Computed values

Ti6CrSb2 in Amm2, +2% uniaxial strain along [001] by WC → D(E) averaged from about 0.2 eV below to about 0.2 eV above E_F 1.073 states/eV per atom
Co4PdCu in P-6, +1.6% uniaxial strain along [11-20] by PBEsol → D(E) averaged from about 0.2 eV below to about 0.2 eV above E_F 0.923 states/eV per atom, electron spin polarization in an energy window around E_F -68.80 %, largest atomic spin magnetic moment 1.773 μ_B, E(ε) − E(0) 1.949 meV per atom, uniaxial stress (tension positive) 3.434 GPa
Ag3CuRu2 in Amm2, +1.5% biaxial strain in the (001) plane by LDA → D(E) averaged from about 0.2 eV below to about 0.2 eV above E_F 1.397 states/eV per atom, electron spin polarization in an energy window around E_F -5.74 %, largest atomic spin magnetic moment 0.294 μ_B
hcp Ni in P63/mmc, +2.25% shear strain between [0001] and [1-100] by rev-vdW-DF2 → D(E) averaged from about 0.2 eV below to about 0.2 eV above E_F 2.050 states/eV per atom, average Fermi velocity 2.039 10⁵ m/s, electron spin polarization in an energy window around E_F -83.30 %, largest atomic spin magnetic moment 0.619 μ_B, E(ε) − E(0) 0.997 meV per atom, shearing stress (τ) 1.301 GPa; vs experiment: unstrained Ni (Fm-3m): ordered moment 0.6 μB (for Ni, reduced to saturation at 0 K)
LiScHfCoCu2Al3 in Pm by PBEsol → D(E) averaged from about 0.2 eV below to about 0.2 eV above E_F 0.613 states/eV per atom, G_H 43.42 GPa, Hill-averaged Young's modulus 114.2 GPa, Poisson's ratio ν_H in the Hill approximation 0.315, polycrystalline longitudinal elastic wave velocity v_l 5.113 km s⁻¹, speed of sound (shear waves, polycrystal) 2.659 km s⁻¹
Cr2MoVN4 in P-6m2, -2.25% biaxial strain in the (0001) plane by optB86b-vdW → D(E) averaged from about 0.2 eV below to about 0.2 eV above E_F 0.491 states/eV per atom
BaPbTa2Se6 in P4/mmm by PBEsol (remark: doubtful) → D(E) averaged from about 0.2 eV below to about 0.2 eV above E_F 0.379 states/eV per atom
MoTaS2Se2 in P-6m2, -1.6% biaxial strain in the (0001) plane by rev-vdW-DF2 → D(E) averaged from about 0.2 eV below to about 0.2 eV above E_F 0.504 states/eV per atom, E(ε) − E(0) 7.809 meV per atom, half-trace of the in-plane stress tensor (compression negative) -3.899 GPa